{"formula": "intermetallic NbCo₂Ni", "sg": "#123", "xc": "r²SCAN-L", "formation energy [eV/atom]": -0.2}
{"formula": "ZnScAlSSe₃", "sg": "#1", "xc": "r2SCAN meta-GGA", "calculated bandgap [eV]": 2.4}
{"formula": "vanadium molybdenum tungsten sulfide (VMoWS₄)", "sg": "#8", "xc": "MACE-MPA-0 (machine-learned potential)", "remark": "not the ground state", "formation energy [eV/atom]": -0.7}
{"formula": "Cs2PbBr6", "sg": "Fm-3m", "xc": "r2SCAN meta-GGA", "remark": "without LO-TO splitting", "highest-frequency Γ mode without LO–TO splitting [1/cm]": 169}
{"formula": "MgSeO4", "sg": "I-4", "xc": "r2SCAN meta-GGA", "formation energy [eV/atom]": -1.5, "lab value": "MgSeO4 (phase not stated): formation enthalpy = -968.51 kJ/mol (298 K)"}
{"formula": "intermetallic W₂Al", "sg": "#140", "xc": "TM", "volume per atom [Å^3/atom]": 15}
{"formula": "MoPt2-type VNi₂", "case": "-1.6% biaxial strain parallel to (010)", "xc": "DFT (PBEsol)", "volume per atom [Å^3/atom]": 11, "lab value": "unstrained VNi2 (Immm): volume = 11.57 Å³/atom (diffraction)"}
{"formula": "Mo3Cr", "sg": "Pm-3n", "xc": "rMS-RPBEl", "volume per atom [Å^3/atom]": 15}